When Ba3Sc4O9 (space group #148) (biaxially strained by +4.5% in the (11-20) plane) is calculated with r²SCAN+rVV10, the V/N is 15.2 Å³/atom.
We ran HSE on KBaP (space group F-43m) and found that its conduction-band effective mass is 0.27 m_e.
When Pt3Cu (space group I4/mmm) is calculated with SOGGA, the heat of formation is -0.07 eV atom⁻¹.
We ran LC-ωPBE on Ba4Ge3O10 (space group #139) (+1.5% [110] uniaxial strain) and found that its calculated band gap Eg is 7.48 eV.
When ullmannite-type IrBiSe is calculated with HSE, the heat of formation is -0.41 eV atom⁻¹.
We ran r²SCAN+rVV10 on ZrHfS3Se (space group #156) (remark: without LO-TO splitting) and found that its highest-frequency Γ mode without LO–TO splitting is 342 1/cm.
When GeGa2O4 (space group #40) (biaxially strained by +2% in the (010) plane) is calculated with HSE12, the calculated min. direct gap is 5.032 eV.
We ran GGA-PBEsol on BaS2 (space group #139) (remark: doubtful) and found that its relative permittivity εr (electronic contribution, averaged over directions) is 5.096 and its long-wavelength index of refraction (isotropic average) is 2.257.
We ran r²SCAN on AuSb2 (space group #58) and found that its V/N is 26.5 Å³/atom. In the lab, AuSb2 (Fm-3m) shows a volume of 24.57 Å³/atom (diffraction).
When LiZn2AlO4 (space group #121) is calculated with GGA-PBEsol, the mh* (harmonic average over directions) is 0.962 m_e, the Voigt–Reuss–Hill shear modulus is 46.49 GPa, the VRH-averaged elastic modulus E is 123.7 GPa, the elastic stiffness constant C11 is 152.0 GPa and the elastic stiffness constant C12 is 98.35 GPa.
When RhIn2 (space group #123) is calculated with GGA-PBEsol, the elastic Debye temperature θD is 282.2 K.
We ran r²SCAN+D3(BJ) on CsK3H4 (space group #139) (biaxially strained by +2.4% in the (001) plane) (remark: without LO-TO splitting) and found that its highest-frequency Γ mode without LO–TO splitting is 736 1/cm.